DFT results

r²SCAN predicts that WTa15 (space group Pm-3m, no. 221) has an absorptive part of the interband relative permittivity at 0.5 eV of 21, an absorptive part of the interband relative permittivity at 0.75 eV of 8.5, an absorptive part of the interband relative permittivity at 1 eV of 6.3, an absorptive part of the interband relative permittivity at 1.25 eV of 7.0, an absorptive part of the interband relative permittivity at 1.5 eV of 7.0 and an absorptive part of the interband relative permittivity at 2 eV of 6.9.
r²SCAN gives Ti6CSe2 (space group C2/m) a ΔHf of -0.86 eV per atom.
r²SCAN predicts that InCo4Sc (space group F-43m, no. 216) has a CIELAB lightness of 80, an a* value of 4, a CIELAB b* of 2 and a C* value in CIELAB color space of 4.
r²SCAN predicts that Pd2RhY4 (space group R-3m, no. 166) has a calculated band-gap energy of 0.00 eV.
r²SCAN shifted to the HSE06 gap predicts that SnNpLi2Se4 (space group P2/m, no. 10) has a refractive index along the b axis at 589 nm of 2.91, a n (λ = 589 nm, E nearly ⊥ bc) of 2.96 and a refractive index at 5° from [001] at a wavelength of 589 nm of 3.03.
r²SCAN predicts that Sr3MgSi2O8 (tristrontium magnesium disilicate) (space group C2/c, no. 15) has a silicon 3p occupation number per atom of 0.9, a VBM-referenced center of mass of the occupied Si 3p partial DOS of -3.51 eV, an oxygen 2p occupation number per atom of 5.3 and a VBM-referenced center of mass of the occupied O 2p partial DOS of -2.02 eV.
r²SCAN gives Ga8Rh3Ho3 (space group Immm, no. 71) a modulus of elasticity in shear of 54.9 GPa, an elastic modulus of 141 GPa, a Poisson ratio of 0.28, a density ρ of 9.17 g cm⁻³, an inverse volume compressibility of 107 GPa and a universal elastic anisotropy (AU) of 0.21.
r²SCAN gives Co5NbMg2B2 (space group P4/mbm, no. 127) an EFG Vzz (Mg) of 0.27 ×10²¹ V/m², an electric field gradient asymmetry η at the magnesium nucleus of 0.32, an absolute value of the nuclear quadrupole coupling constant of magnesium of 1.31 MHz, a highest pure quadrupole resonance frequency of magnesium of 0.384 MHz, an EFG Vzz (Nb) of -3.20 ×10²¹ V/m² and an electric field gradient asymmetry η at the niobium nucleus of 0.07.
r²SCAN predicts that Al4Ta5 (space group P63/mcm, no. 193) has a CIELAB lightness of 77, an a* value of 0.00, a CIELAB b* of 4 and a C* value in CIELAB color space of 4.
HSE06 predicts that Ra(PF6)2 (space group P1) has a calculated Eg (direct) of 9.80 eV, a calculated Eg (with SOC) of 9.81 eV and a calculated direct gap Eg,dir with spin-orbit coupling included of 9.81 eV.
r²SCAN gives Al7Rh5Sc6 (space group P63/mcm, no. 193) an absorption cross section per unit volume of a small sphere in water from 400 to 700 nm of 18 μm²/μm³ and an absorption cross section per unit volume of a small sphere in water from 700 to 1350 nm of 4.3 μm²/μm³.
r²SCAN gives filled skutterudite Fe4EuP12 a R at λ = 450 nm of 47 %, a R at λ = 550 nm of 44 %, a R at λ = 633 nm of 42 % and a R at λ = 650 nm of 42 %.
r²SCAN gives Ta2C (ditantalum carbide) (space group Pnma, no. 62) a worst-axis resistivity scaling figure of merit ρ0 × λ of 40.5 ×10⁻¹⁶ Ω m².
r²SCAN gives Zn5Zr6Mg (space group Immm, no. 71) an EFG Vzz (Mg) of -0.18 ×10²¹ V/m², an electric field gradient asymmetry η at the magnesium nucleus of 0.33, an absolute value of the nuclear quadrupole coupling constant of magnesium of 0.856 MHz and a highest pure quadrupole resonance frequency of magnesium of 0.252 MHz.
r²SCAN gives CeSrRb2O4 (space group P2/m, no. 10) an oxygen 2p occupation number per atom of 5.0 and a VBM-referenced center of mass of the occupied O 2p partial DOS of -1.05 eV.
r²SCAN+rVV10 gives C12H13N7O3 (space group P-1) a hole effective mass at 8° from [111] of 3.9 mₑ, a hole effective mass at 16° from [11−1] of 11 mₑ and a mh* (18° from a*) of 17 mₑ.
r²SCAN predicts that Na (elemental sodium) (space group Im-3m, no. 229) has an absorption cross section per unit volume of a small sphere in water from 400 to 700 nm of 190 μm²/μm³ and an absorption cross section per unit volume of a small sphere in water from 700 to 1350 nm of 1.0 μm²/μm³.
HSE06 gives PbFCl-type LaSeF (space group P4/nmm) a calculated Eg (direct) of 1.99 eV, a calculated Eg (with SOC) of 1.82 eV and a calculated direct gap Eg,dir with spin-orbit coupling included of 1.82 eV. Experiment gives it a band gap of 2.3 eV (powder, diffuse reflectance) and a band gap of 2.2 eV.
r²SCAN gives In2AgLa2 (space group C2/m, no. 12) an elastic tensor component C46 of 1.6 GPa.
r²SCAN gives GaCoHf4 (space group I422, no. 97) a magnetisation μ0M of 0.054 T and a spin polarization at the Fermi level of -10 %.
r²SCAN gives Ga2PdCa8 (space group C2/m, no. 12) a width of the photon-energy range with hyperbolic dispersion of 0.00 eV and an absorptive part ε2 of the interband dielectric function averaged from 800 to 2500 nm of 32.
r²SCAN+U predicts that Li2MnHP2O8 (space group P21, no. 4) has a total magnetic moment per atom of 0.00 Bohr magnetons per atom.
r²SCAN predicts that Li4FePo3O12 (space group P2) has a separation of the two highest valence bands in the VBM spin channel of 0.00 eV.
r²SCAN gives YPd15Sb4 (space group P4/mmm) a partial DOS of Y 4d states at EF per eV and Y atom of 0.20, a partial DOS of Pd 4d states at EF per eV and Pd atom of 0.37, a partial DOS of Sb 5s states at EF per eV and Sb atom of 0.040 and a partial DOS of Sb 5p states at EF per eV and Sb atom of 0.75.